Simulation summary

AuBiS2 (R-3m), +1.5% biaxial strain in the (0001) plane, other dimensions held; N12 (remark: without LO-TO splitting); highest phonon wavenumber at q = 0 (without LO–TO splitting): 376 1/cm
wurtzite ZnSe (P6_3mc, #186), pressure: 3 GPa; PET-OMAD-S (machine-learned potential) (remark: without LO-TO splitting); highest phonon wavenumber at q = 0 (without LO–TO splitting): 230 1/cm [measured: ZnSe (zinc blende, F-43m) at ambient pressure: highest zone-centre phonon = 205 cm⁻¹ (powder, 300 K, Raman scattering)]
HgCd4Se4Te (Imm2, #44); DFT-LDA (remark: without LO-TO splitting); highest phonon wavenumber at q = 0 (without LO–TO splitting): 193 1/cm
AlNbO4 (I41md), +2.25% shear strain between [001] and [100]; DFT (PBEsol) (remark: without LO-TO splitting); highest phonon wavenumber at q = 0 (without LO–TO splitting): 848 1/cm
K3H2F (P-3m1); r2SCAN meta-GGA (remark: without LO-TO splitting); highest phonon wavenumber at q = 0 (without LO–TO splitting): 816 1/cm
Rb3BAs2 (C2/c, #15), shear strain of +5.4% between the [001] and [010] directions; r2SCAN meta-GGA (remark: without LO-TO splitting); highest phonon wavenumber at q = 0 (without LO–TO splitting): 992 1/cm
V3Cu2 (I4/mmm, #139), pressure: 9 GPa; r2SCAN meta-GGA (remark: without LO-TO splitting); highest phonon wavenumber at q = 0 (without LO–TO splitting): 336 1/cm
LiSbTe2 (P4mm); PET-OMat-S (machine-learned potential) (remark: without LO-TO splitting); highest phonon wavenumber at q = 0 (without LO–TO splitting): 177 1/cm
monoclinic GaTe (C2/m), +1.5% uniaxial strain along [010]; rVV10 (remark: without LO-TO splitting); highest phonon wavenumber at q = 0 (without LO–TO splitting): 260 1/cm [measured: unstrained GaTe (monoclinic layered, C2/m): highest zone-centre phonon = 280 cm⁻¹ (300 K, Raman spectroscopy)]
wurtzite CdO (P6_3mc, #186); MACE-MPA-0 (machine-learned potential) (remark: without LO-TO splitting); highest phonon wavenumber at q = 0 (without LO–TO splitting): 422 1/cm [measured: CdO (rocksalt, Fm-3m): highest zone-centre phonon = 262 cm⁻¹ (infrared measurements)]
TaNbN (P4/nmm); DFT-LDA (remark: without LO-TO splitting); highest phonon wavenumber at q = 0 (without LO–TO splitting): 605 1/cm
CuNiSn (P4/nmm, #129); MACE-MPA-0 (machine-learned potential) (remark: without LO-TO splitting); highest phonon wavenumber at q = 0 (without LO–TO splitting): 190 1/cm